Simulation summary

Within LDA, Ba2Mg4AgAuSi2 (space group Amm2) is found to have a volume per atom of 23.5 Å3/atom. TaSn2 (space group P3_112) was studied in r²SCAN, where its density of electronic states g(E) within roughly 0.4 eV on either side of the Fermi level equals 0.400 states/eV per atom. Within HSE06, HfZn3Al3 (space group R-3m) is found to have a ΔEf of -0.17 eV atom⁻¹. Within PET-OMat-S (machine-learned potential), Ag substituting for Au (site 1 of 2) in Sr4Au3Bi (space group I4/mmm) (1 in 15) is found to have a substitution energy of 0.85 eV. CuAu-I-type NiMn was studied in PBEsol, where its net magnetization equals 2.16 Bohr magnetons per atom. Zr4AsSe3S2 (space group C2/m) was studied in HSE12s, where its density of electronic states g(E) within roughly 0.4 eV on either side of the Fermi level equals 0.321 states/eV per atom. YCu2As2 (space group P-3m1) was studied in LDA (remark: doubtful: it includes the strain energy of another functional's geometry), where its ΔEf equals -0.57 eV atom⁻¹. Within HSE06, the point defect Cd(Ga) in ordered Ga0.2Al0.8As0.4Sb0.6 (space group I-4m2) (1/5 substitution) is found to have a calculated largest Eg near the Fermi energy of 1.718 eV and a calculated HOMO-LUMO gap of 0.000 eV. TaMn2Ge (space group P4/mmm) was studied in PBEsol, where its ΔEf equals -0.24 eV atom⁻¹. The point defect Ge(B) (site 1 of 4) in Al3B4N6As (space group R3m) (doped with 6.25% germanium) was studied in r2SCAN+SOC, where its density of electronic states g(E) within roughly 0.4 eV on either side of the Fermi level equals 0.057 states/eV per atom. Within HSE06, Zr2PdNi3In2 (space group P-4m2) is found to have a density of electronic states g(E) within roughly 0.4 eV on either side of the Fermi level of 0.522 states/eV per atom. La4PdRh3 (space group Cm) was studied in r²SCAN, where its ρ equals 8.373 g/cm³, its mean nearest-neighbour distance equals 2.929 angstrom, its unit-cell parameter a equals 7.995 angstrom, its lattice parameter b equals 8.508 angstrom, its unit-cell edge length c equals 6.026 angstrom and its lattice angle β of the conventional cell equals 110.0 °. Within PBEsol, MgBe2S3(010) (space group Cc) (5.5 Å thin film) is found to have an E_vac − E_VBM of 5.88 eV. The (101) surface of Ta5W4Pt (space group P4/mmm) (12.7 Å film) was studied in r²SCAN, where its density of electronic states g(E) within roughly 0.2 eV on either side of the Fermi level equals 0.724 states/eV per atom. Within rVV10, GeS (space group P63mc) (remark: doubtful: the gap is so narrow that the bands may be crossed or inverted) is found to have a calculated smallest direct gap of 1.240 eV. As measured, GeS (Pnma) has a smallest direct gap of 1.6 eV (single crystal, room-temperature absorption). Within r2SCAN+SOC, the neutral point defect Cu(Zr) (next to 3 C) in Zr4CuC2 (space group Cmcm) (periodic cell with 28 atoms) is found to have a density of electronic states g(E) within roughly 0.4 eV on either side of the Fermi level of 0.605 states/eV per atom.